PBE+U predicts that N2OSiTi in P2_1 (remark: doubtful) has an electron band mass of 4.41 m_e.
DFT-PBEsol gives AlGaInP3 in P3m1 (+3% biaxial strain parallel to (0001)) (remark: doubtful) a static relative permittivity of 13.5.
HSEsol predicts that CdO6PbSc2 in P-6m2 has a theoretical band gap Eg of 0.00 eV.
DFT-PBE gives C4NbTa4Ti in C2/m a volumetric mass density of 11.93 g/cm^3, a mean nearest-neighbour distance of 2.172 Å, a length of lattice vector a of 14.98 Å, a cell parameter along the b axis of 3.141 Å, a lattice constant c of 5.441 Å and a conventional unit cell angle β of 96.95 °.
HSE06@PBE predicts that a free-standing 2D crystal of Ge3Se4Sn (+1.6% in-plane biaxial strain) (remark: doubtful) has an electron affinity (EA) of 3.21 eV.
PBE+D3(BJ) gives Mo2S2SeTe in P3m1 (+2% uniaxial deformation along [0001]) a lowest optical-branch frequency at the BZ center (negative for an imaginary mode) of 28.89 1/cm.
revPBE+D3(BJ) predicts that a sheet of In2SeS (remark: doubtful) has an ionization energy of 6.26 eV.
DFT-PBE predicts that CaHfO8Ta2 in P2 (-0.8% uniaxial deformation along [001]) has a length of lattice vector a of 4.988 Å, a cell parameter along the b axis of 5.854 Å, a lattice constant c of 5.223 Å, a volumetric mass density of 7.719 g/cm^3, a mean nearest-neighbour distance of 1.983 Å and a shortest center-to-vertex distance in the Ta coordination polyhedron of 1.895 Å.
DFT-PBE gives α-PbO2-type O2Sn (under 6 GPa pressure) a volume per atom of 11.9 Å³ per atom. In the lab, O2Sn (P42/mnm) at ambient pressure shows a volume of 11.91 Å³/atom (diffraction).
DFT-r2SCAN predicts that HfNbO8VZr in I-4 has a net magnetic moment μ of 0.17 μB/atom.
PET-OMAD-S (machine-learned potential) predicts that rock-salt LaS in Fm-3m has a volume per atom of 24.7 Å³ per atom. As measured, it has a volume of 24.24 Å³/atom (diffraction).
DFT (LDA) predicts that AsIn3P2 in P3m1 (P3m1 site ordering, fraction of unlike pairs = 33%) has a volume per atom of 25.7 Å³ per atom.
LAK predicts that SiSn in R3m has a volume per atom of 28.4 Å³ per atom.
DFT-PBEsol gives Cd7HgS6Te2 in P3m1 (-1% biaxial strain parallel to (0001)) a volume per atom of 26.7 Å³ per atom.
EAM (force field) gives CoFe2Ni in P3m1 a lowest optical-branch frequency at the BZ center (negative for an imaginary mode) of 76.44 1/cm.
DFT-PBEsol gives Cd3SeTe2 in I-4m2 a directionally averaged hole effective mass (harmonic mean) of 0.124 m_e.